DFT results

When MnFePd$_2$Ni$_4$ [#123] (+1% equibiaxial strain in (001)) is calculated with PET-OMat-S (machine-learned potential), the strain-induced change in total energy is 1.540 meV per atom and the average in-plane stress (σ$_{xx}$ + σ$_{yy}$)/2 (tensile > 0) is 1.925 GPa.
We ran AM05 on Sc$_4$NiAu$_2$Ga [#166] (remark: doubtful: it includes the strain energy of another functional's geometry) and found that its E$_{form}$ is -0.7 eV per atom.
We ran PET-OMat-S (machine-learned potential) on In$_3$Ag$_2$Co$_2$Sb$_3$ [#156] (-3.6% axial strain in the [1$\bar{1}$00] direction) and found that its strain-induced change in total energy is 5.154 meV per atom and its uniaxial tensile stress (negative in compression) is -2.036 GPa.
When Bi$_3$RuTi$_2$O$_9$ [#164] is calculated with r²SCAN, the E$_{form}$ is -1.8 eV per atom.
In the lab, unstrained MnO2 (P42/mnm) shows a band gap of 0.26 eV (powder). When beta-MnO2 [P42/mnm] (+0.75% biaxial strain in the (001) plane) is calculated with PBEsol+DMFT, the calculated E$_{gap}$ is 1.4 eV.
We ran PBEsol on Ti2Pt8Zn3InGa2 [I4/mmm] and found that its E$_{form}$ is -0.6 eV per atom.
We ran PBEsol on InGeSb [Cm] and found that its cell volume per atom is 24 A^3/atom.
We ran LDA on V$_5$S$_4$ [#87] and found that its calculated E$_{gap}$ is 0.0 eV.
We ran HSE06+D3(BJ) on C10F8N2 [P21/c] (remark: doubtful) and found that its directionally averaged hole effective mass (harmonic mean) is 2.601 m₀.
We ran HSE06 on K$_3$ScH$_2$F$_4$ [#12] and found that its E$_{form}$ is -2.4 eV per atom.
When FeIr$_6$Cu [#123] (-1.2% axial strain in the [110] direction) is calculated with r²SCAN, the lattice constant a is 3.789 Å, the cell length c is 7.640 Å, the mass density is 19.27 g/cc, the mean nearest-neighbour distance is 2.663 Å, the min. Ir–1NN distance is 2.663 Å and the longest Ir–neighbour distance in the first coordination sphere is 2.701 Å.
As measured, unstrained CsYHgSe3 (orthorhombic, Cmcm) has a band gap of 2.54 eV (single crystal, (001) face, measured on (001) crystal face). When CsYHgSe$_3$ [#63] (-0.75% axial strain in the [010] direction) is calculated with M08-HX, the calculated E$_{gap}$ is 4.6 eV.